{"compound": "Sc2Ge2Te5", "space_group": "P-3m1", "system": "-2% biaxial strain in the (0001) plane", "method": "r²SCAN+rVV10", "volume [Å³ per atom]": 27.8}
{"compound": "lanarkite-type MoPb2O5", "system": "-2% uniaxial strain parallel to [010]", "lab value": "unstrained MoPb2O5 (C2/m): volume 17.19 Å³/atom (293 K, diffraction)", "method": "LDA", "volume [Å³ per atom]": 15.9}
{"compound": "Na2ClBr", "space_group": "R-3m", "system": "-1% equibiaxial strain in (10-10)", "method": "PBE", "volume [Å³ per atom]": 24.8}
{"compound": "HfSrO3", "space_group": "Imma", "system": "-0.5% uniaxial strain parallel to [100]", "method": "PET-MAD-S 1.6 (machine-learned potential)", "volume [Å³ per atom]": 13.6}